compound, space group, case, experiment, method, remark, result
Ca4Hg3Zn4F18, P-1, -, -, r2SCAN with independent particles and HSE06's gap, -, high-frequency dielectric constant ε_∞ in the independent-particle approximation 3.07; difference in optical absorption threshold between polarizations 1.36 eV; maximum theoretical power conversion efficiency (PCE) of a solar absorber layer 500 nm thick 1.4 %; abs. coeff. (589 nm) 0.00 per μm
inverse spinel Mg2SnO4, "Imma, #74", -, -, HSE06, -, calculated energy band gap 4.5 eV
Mo3O9·H2O, Cm, -, -, HSE06, -, calculated minimum direct energy gap 3.78 eV
BaPt2Bi2, "P21/m, #11", -, -, r2SCAN+rVV10, -, E_form -0.7 eV/atom
marcasite-type RuSb2, -, -, volume 21.05 Å³/atom (diffraction), "r2SCAN, at 300 K with vibrations", -, r2SCAN volume at 300 K including vibrational effects 21.66 A^3/atom
InAsO4, "I-4, #82", -, -, HSE06, -, calculated energy band gap 4.7 eV
La3Th5P8, R-3m, -, -, r2SCAN, -, E_form -1.8 eV/atom
CaPtP, "I41md, #109", "wavelength: 800, thickness: 10", -, "PBEsol, for the best-conducting or the mean polarisation", above a zero of ε1 at 1.65 eV that is too damped to count, energy of the lowest-lying plasmon mode for the most conducting or the mean polarization 14.29 eV